Calculated properties

Q: What does DFT (r2SCAN) give for rhombohedral Al5CN4 (space group R3m, no. 160) (remark: the magnetic order is undecided)?
A: The largest local moment is 0.26 μ_B, the saturation magnetization is 0.04 T, the modulus of the electron spin polarization P(EF) is 2 % and the energy advantage of parallel spin alignment over the best alternative arrangement is 0.0 meV per magnetic atom.

Q: What does DFT (r2SCAN) give for wurtzite CuCl?
A: The maximum electromechanical coupling coefficient k_t² is 5.3 %, the maximum longitudinal piezoelectric strain coefficient is 16.7 pC/N, the largest e33 over all crystal orientations is 0.53 C/m2, the maximum effective transverse piezoelectric coefficient e31,f is 0.56 C/m2, the g33,max is 230.0 mV m/N and the maximum energy harvesting figure of merit e31,f²/ε is 5.0 GPa.

Task: estimate the r²SCAN, Reuss's bound at 300 K result for LaSbSiO6 (space group P-31c).
Answer: Reuss bulk modulus KR at 300 K (r2SCAN) 156.0 GPa

Q: What does DFT (r2SCAN) give for FeCo2Ni3Pt3 (space group C2)?
A: The magnetization M is 1.14 μ_B/atom.

Task: estimate the hybrid DFT (HSE06) result for Sr2Sn (space group Pnma).
Answer: theoretical band gap Eg 0.59 eV

Task: estimate the TASK result for monoclinic HBO2 (space group Cc, no. 9).
Answer: theoretical offset of the lowest direct gap above the band gap from the TASK meta-GGA 0.45 eV

Q: What does hybrid DFT (HSE06) give for rhombohedral ordered ZnGa1.25Al0.75O4 (space group R-3m, no. 166)?
A: The theoretical smallest direct gap is 4.98 eV.

Task: estimate the r²SCAN+rVV10 result for triclinic TlBi3Te2I6 (space group P-1, no. 2).
Answer: cell volume per atom 41.1 A^3/atom

As measured, BiBr3 (C2/m) has a volume of 36.37 Å³/atom (diffraction).
Q: What does DFT (r2SCAN) give for rhombohedral BiBr3 (space group R-3c, no. 167)?
A: The cell volume per atom is 34.6 A^3/atom.

Q: What does DFT (r2SCAN) give for the (111) surface of tetragonal Rh2B (space group P4_2/mnm, no. 136) (remark: perhaps lowered by a distortion)?
A: The surface energy σ is 1.92 J/m2.

Q: What does DFT (r2SCAN) give for the (102) surface of ThCr2Si2-type BaPd2As2?
A: The electron work function is 3.83 eV.

Task: estimate the r²SCAN+rVV10 result for trigonal InGeSe3 (space group P-31m, no. 162).
Answer: lattice contribution to the thermal conductivity at 300 K, maximized over direction (Boltzmann equation, r2SCAN functional) 4.56 W m⁻¹ K⁻¹

Q: What does DFT (r2SCAN) give for TcRuB4 (space group Pmmn)?
A: The cell volume per atom is 8.9 A^3/atom.

Q: What does G0W0 from r²SCAN give for rhombohedral Pb2SnAs2 (space group R-3m, no. 166) (start: r²SCAN)?
A: The G0W0 electron lifetime at 2 eV is 12.5 fs, the electron λ_inel (2 eV, G₀W₀) is 15.6 nm, the inelastic lifetime τ of 2 eV holes in the G0W0 approximation is 9.7 fs, the G0W0 hole inelastic mean free path at 2 eV is 6.7 nm and the electron λ_inel (5 eV, G₀W₀) is 2.5 nm.

Q: What does DFT (r2SCAN) give for HfPd2Ag3 (space group P4/mmm)?
A: The ρ_calc is 11.79 g/cm3, the energy of cohesion is 4.21 eV/atom and the electronic DOS g(EF) is 0.323 per eV per atom.

Q: What does DFT (r2SCAN) give for monoclinic Cd2GaF7 (space group P2_1/c, no. 14)?
A: The shear elastic modulus is 22 GPa and the E-modulus is 59 GPa.

Task: estimate the DFT (r2SCAN) result for orthorhombic Li2AuTaTe4 (space group Pma2, no. 28).
Answer: shear elastic modulus 6 GPa and E-modulus 16 GPa

Task: estimate the DFT (r2SCAN) result for the (001) surface of monoclinic Rb2HgZn2GeTe6 (space group C2/c, no. 15).
Answer: surface energy σ 0.16 J/m2

Q: What does DFT (HSE06) give for rhombohedral MnAl3Sb3Se (space group R3m, no. 160) (start: HSE06)?
A: The HSE06 starting-point band gap for G0W0 is 1.66 eV.

Task: estimate the r²SCAN+U result for triclinic Cu2Ta4O11 (space group P1, no. 1).
Answer: magnetization M 0.00 μ_B/atom

Task: estimate the DFT (r2SCAN) result for cubic W3Al (space group Pm-3n, no. 223).
Answer: transport spin polarization (negative if minority spins dominate) 0.00 %, lowest Drude plasma frequency in any crystal direction 4.64 eV, largest principal plasma frequency 4.64 eV, ρλ figure of merit 13.3 10⁻¹⁶ Ω m², best-axis resistivity scaling figure of merit ρ0 × λ 13.3 10⁻¹⁶ Ω m² and highest ρλ among the transport axes 13.3 10⁻¹⁶ Ω m²

Task: estimate the HSE06 with spin-orbit coupling result for cubic TlPbF3 (space group Pm-3m, no. 221).
Answer: offset of the lowest direct bandgap above the fundamental bandgap (HSE06 hybrid functional with spin–orbit interaction) 0.80 eV and Eg(HSE06) − Eg(HSE06+SOC) 0.46 eV

Q: What does DFT (r2SCAN) give for the (01-1) surface of triclinic MgAl4Te7 (space group P1, no. 1)?
A: The surface energy σ is 0.33 J/m2.

Q: What does DFT-PBEsol give for monoclinic Na3C6S (space group P2_1/m, no. 11)?
A: The cell volume per atom is 12.6 A^3/atom.

Task: estimate the r²SCAN+U result for CaNiSi2O6 (space group C2/c).
Answer: E_f -2.88 eV/atom

Q: What does r²SCAN+rVV10 give for orthorhombic NdScTe6 (space group Pmmn, no. 59) (remark: 4f moments left out)?
A: The magnetization M is 0.00 μ_B/atom.

Task: estimate the r²SCAN+rVV10 result for monoclinic Ge2Te3 (space group C2, no. 5) (no spin).
Answer: E_f -0.03 eV/atom

Q: What does hybrid DFT (HSE06) give for CaGa2Si2As4 (space group R-3m) (carriers: electrons)?
A: The minimum direct CB1–CB2 splitting near the CBM (HSE06, up to 5 eV) is 0.32 eV and the limited density-of-states mass md for electrons with the HSE06 hybrid functional is 0.65 m_0.

Task: estimate the DFT (r2SCAN) result for rhombohedral PbZr2SnSe6 (space group R-3, no. 148).
Answer: hole effective mass in the heaviest direction 1.95 m_0, energy separation between the highest and second-highest valence bands at the VBM k-point 1.07 eV, closest approach in energy of the top valence band to the next lower band around the VBM 0.91 eV and energy separation between the VBM and the opposite-spin valence band edge 0.00 eV

Task: estimate the DFT (r2SCAN) result for triclinic Ba2Sc2SnS6 (space group P-1, no. 2).
Answer: shear elastic modulus 24 GPa and E-modulus 61 GPa

Q: What does DFT (r2SCAN) give for orthorhombic KTaTe3 (space group Pnma, no. 62)?
A: The b-axis plasma frequency is 0.48 eV and the ωp (E ∥ c) is 0.17 eV.

Task: estimate the Slack's formula on r²SCAN's elastic constants result for monoclinic LaScP2O2N4 (space group C2/c, no. 15).
Answer: κL (Slack, 300 K) 12.7 W m⁻¹ K⁻¹